First-principles data

| formula | space group | system | functional | remark | result | expt. |
|---|---|---|---|---|---|---|
| scandium iridium antimonide ScIrSb | #189 | - | r2SCAN meta-GGA | - | frequency of the lowest Γ-point optical mode (negative values denote imaginary frequencies) -56.76 cm⁻¹ | - |
| calcium gallium phosphide CaGa2P2 | #166 | - | DFT (PBE) | - | density ρ 3.733 g cm⁻³; mean NN distance 2.547 Å; unit-cell parameter a 3.880 Å; unit-cell edge length c 24.71 Å; average distance from the P site to its 3 nearest neighbors 2.451 Å | CaGa2P2 (hexagonal, P63/mmc): density 3.853 g/cm³ (single crystal, 200 K, X-ray density) |
| MnNbSi2 | P21 | - | r2SCAN meta-GGA | - | net magnetic moment μ 0.54 μB per atom | - |
| cesium sodium bismuth fluoride Cs2NaBiF6 | #225 | - | HSE06 hybrid DFT | - | calculated VBM–CBM gap 6.44 eV | - |
| intermetallic AlAg | #12 | +0.5% biaxial strain in the (100) plane | EAM (force field) | - | total energy per atom referenced to zero strain 0.416 meV/atom; average in-plane normal stress (+ tensile, − compressive) 0.774 GPa | - |
| YHfC4 | Pmmm | -0.5% biaxial strain in the (001) plane | DFT (PBEsol) | - | volume 10.0 Å³ per atom | - |
| CrNbO4 | Cmcm | - | r2SCAN meta-GGA | not the ground state; doubtful | harmonic mean of the directional hole effective masses 2.471 mₑ | - |
| SrH4As2O8 | #2 | on the lattice of CaH4As2O8 | DFT (PBEsol) | - | calculated direct band gap 3.922 eV | - |
| intermetallic Mo3Pt | #221 | - | MACE-MPA-0 (machine-learned potential) | - | volume 15.7 Å³ per atom | Mo3Pt (Pm-3n): volume 15.50 Å³/atom (diffraction) |
| copper cobalt vanadium oxide CuCo7V4O16 | #25 | - | PBE+U | - | net magnetic moment μ 0.07 μB per atom | - |
| gallium aluminum arsenide Ga2Al5As7 | #5 | -3% biaxial strain in the (100) plane | DFT (PBE) | - | conduction-band effective mass 0.35 mₑ | - |
| cesium rubidium manganese oxide CsRbMnO2 | #19 | - | PBE+U | - | heat of formation -1.51 eV per atom | - |
| SbNbSe4 | #65 | - | DFT (PBE) | doubtful: it includes the strain energy of another functional's geometry | heat of formation -0.24 eV per atom | - |
| intermetallic TaW6 | #12 | -3.6% biaxial strain in the (001) plane, other dimensions held | DFT (PBEsol) | - | total energy per atom referenced to zero strain 103.0 meV/atom; average in-plane normal stress (+ tensile, − compressive) -31.09 GPa | - |
| yttrium indium nitride Y3InN4 | #221 | on the lattice of Sc3InN4 | DFT-LDA | - | mean NN distance 2.243 Å; average distance from the Y site to its 6 nearest neighbors 2.243 Å | - |
| scandium iron aluminum nitride ScFe4AlN2 | #187 | on the lattice of ScTi4AlN2 | DFT (PBEsol) | - | DOS at the Fermi level 1.026 states/eV per atom; near-E_F spin polarization -48.34 %; largest atomic spin magnetic moment 1.997 μ_B | - |
| tin strontium titanium oxide SnSrTi2O6 | #123 | - | PW91 | doubtful: it includes the strain energy of another functional's geometry | heat of formation -2.70 eV per atom | - |
| intermetallic AlAgCu2 | #10 | - | DFT (PBEsol) | - | volume 13.5 Å³ per atom | - |
| intermetallic TiMo | #65 | +1.12% shear strain between [100] and [010] | DFT-LDA | - | D(E) averaged from about 0.2 eV below to about 0.2 eV above E_F 1.066 states/eV per atom; avg. Fermi velocity v_F 4.934 10⁵ m/s; total energy per atom referenced to zero strain 0.294 meV/atom; shear stress component 0.555 GPa | - |
| SnSi3O8 | #5 | - | DFT (PBE) | doubtful | harmonic mean of the directional hole effective masses 4.227 mₑ | - |
| YAlO3 | R-3c | - | LAK | doubtful: it includes the strain energy of another functional's geometry | relative energy vs. the Pm-3m polymorph -90.35 meV/atom | - |
| intermetallic CrVBi2 | #164 | - | DFT (PBEsol) | - | volume 21.7 Å³ per atom | - |
| Ge3SSe2 | #71 | - | DFT (PBEsol) | - | heat of formation -0.25 eV per atom | - |
| Al6InN7 | R-3m | at 6 GPa | DFT (PBEsol) | - | unit-cell parameter a 2.899 Å; unit-cell edge length c 50.11 Å; density ρ 5.120 g cm⁻³; mean NN distance 2.038 Å; average distance from the Al site to its 6 nearest neighbors 2.028 Å | - |